DFT results

With r²SCAN, we obtain for Sc4Al3Ru [Im-3m] a ΔH_f of -0.55 eV per atom. With SevenNet-l3i5 (machine-learned potential), we obtain for NaGe [Fd-3m] a ΔH_f of -0.02 eV per atom. With r²SCAN, we obtain for PtFe [R-3m] (remark: not the ground state; doubtful: it includes the strain energy of another functional's geometry) a ΔH_f of -0.01 eV per atom. Measurements on PtFe (P4/mmm) find a formation enthalpy of -46 kJ/mol (high-temperature direct synthesis calorimetry). Calculations on Zn3O4 [Fd-3m] with GGA-PBEsol yield a ΔH_f of -1.07 eV per atom. With r²SCAN, we obtain for SbGaSe2Te [Cm] (remark: doubtful: it includes the strain energy of another functional's geometry) a ΔH_f of -0.29 eV per atom. Calculations on Ca1 O6 Pb1 Sn1 Zr1 [F-43m] with GGA-PBE yield a ΔH_f of -2.28 eV per atom. Calculations on Ag1 Mo1 [R-3m] with MACE-MPA-0 (machine-learned potential) yield a ΔH_f of 0.54 eV per atom. With LAK, we obtain for Mo1 Re1 Se4 [P-6m2] (remark: doubtful: it includes the strain energy of another functional's geometry) a ΔH_f of -0.30 eV per atom. With GGA-PBEsol, we obtain for ZrTiCr2N4 [P2/m] a ΔH_f of -1.24 eV per atom. Calculations on Mg6S5Se [P3m1] with PET-MAD-S 1.6 (machine-learned potential) yield a ΔH_f of -1.64 eV per atom. With LDA, we obtain for Hg3SeTe2 [Imm2] (remark: doubtful: it includes the strain energy of another functional's geometry) a ΔH_f of -0.13 eV per atom. Calculations on Al3 Ga2 N6 Sc1 [Cm] with PET-OMat-S (machine-learned potential) yield a ΔH_f of -1.14 eV per atom. With SevenNet-l3i5 (machine-learned potential), we obtain for Mo2GeSn [P3m1] a ΔH_f of 0.32 eV per atom. Calculations on LiPtGa2 [Fm-3m] with SevenNet-0 (machine-learned potential) yield a ΔH_f of -0.62 eV per atom. With GGA-PBE, we obtain for ilmenite CdSnO3 [R-3] (remark: doubtful: it includes the strain energy of another functional's geometry) a ΔH_f of -1.31 eV per atom. Calculations on Sn4As [I4/mmm] with PBE+rVV10L yield a ΔH_f of 0.02 eV per atom. With LDA, we obtain for Ni2Sn [P63/mmc] a ΔH_f of -0.22 eV per atom. With GGA-PBE, we obtain for PtNiAl3 [P3m1] a ΔH_f of -0.80 eV per atom. Calculations on ordered SrZr0.5Ti0.5O3 [P4/mmm] with optB88-vdW (remark: doubtful: it includes the strain energy of another functional's geometry) yield a ΔH_f of -3.63 eV per atom. With MACE-MPA-0+D3(BJ) (machine-learned potential), we obtain for Ca2 Nb1 O6 Sc1 [Pmm2] a ΔH_f of -3.19 eV per atom. Calculations on As2 Pd2 Sr1 [I4/mmm] with SevenNet-0 (machine-learned potential) yield a ΔH_f of -0.79 eV per atom. Calculations on Ge1 Sn2 Te3 [P-3m1] with GGA-PBE yield a ΔH_f of -0.21 eV per atom. Calculations on Gd1 Ge1 Ni1 [Pnma] with PBE+U yield a ΔH_f of -0.73 eV per atom. Calculations on ordered Ba0.5Sr0.5Hf0.5Zr0.5O3 [P4_2/mmc] with SevenNet-0+D3(BJ) (machine-learned potential) yield a ΔH_f of -3.42 eV per atom.